DFT results

When cubic BaCl2 [Fm-3m, #225] ([001] axis strained by +1.5%, remaining dimensions unchanged) is calculated with DFT-LDA (remark: without LO-TO splitting), the highest Γ-point phonon frequency is 172 cm-1.
When GeSnO4 [Cmmm] is calculated with SevenNet-l3i5 (machine-learned potential) (remark: without LO-TO splitting), the highest Γ-point phonon frequency is 751 cm-1.
When wurtzite GaSb [P63mc] is calculated with PET-OMAD-S (machine-learned potential) (remark: without LO-TO splitting), the highest Γ-point phonon frequency is 215 cm-1. In experiments on GaSb (zinc blende, F-43m), the highest zone-centre phonon is 225.6 cm⁻¹ (Raman scattering).
We ran GFN1-xTB (tight binding) on rhombohedral B1 Ga5 N6 [R3, #146] (remark: without LO-TO splitting) and found that its highest Γ-point phonon frequency is 667 cm-1.
We ran PET-OMat-S (machine-learned potential) on rhombohedral C3 Hf1 N1 Zr3 [R3m, #160] (remark: without LO-TO splitting) and found that its highest Γ-point phonon frequency is 662 cm-1.
When tetragonal Ga1 Li1 O2 [I41/amd, #141] is calculated with DFT (PBEsol) (remark: without LO-TO splitting), the highest Γ-point phonon frequency is 573 cm-1.
We ran DFT (PBE) on tetragonal As2 La1 Ru2 [I4/mmm, #139] (remark: without LO-TO splitting) and found that its highest Γ-point phonon frequency is 267 cm-1.
When HgZnS2 [P3m1] is calculated with Stillinger-Weber (force field) (remark: without LO-TO splitting), the highest Γ-point phonon frequency is 449 cm-1.
When beta-Si3N4 ((0001) biaxial strain, ε_∥ = +1.6%, ε_⊥ = 0) is calculated with DFT (PBEsol) (remark: without LO-TO splitting), the highest Γ-point phonon frequency is 1004 cm-1. As measured, unstrained Si3N4 (beta, P63/m) has a highest zone-centre phonon of 1045 cm⁻¹ (ceramic, 300 K, micro-Raman).
We ran DFT (PBE) on rhombohedral Ge1 O2 [R32, #155] (remark: without LO-TO splitting) and found that its highest Γ-point phonon frequency is 926 cm-1. As measured, Ge1 O2 (rutile-type, P42/mnm) has a highest zone-centre phonon of 873 cm⁻¹ (300 K, micro-Raman spectroscopy).
We ran SevenNet-l3i5 (machine-learned potential) on hexagonal C2 Mo3 Si1 [P63/mmc, #194] (remark: without LO-TO splitting) and found that its highest Γ-point phonon frequency is 494 cm-1.
We ran DFT (PBE) on tetragonal Gd1 Na1 O2 [I41/amd, #141] (+3% equibiaxial strain in (001)) (remark: without LO-TO splitting) and found that its highest Γ-point phonon frequency is 409 cm-1.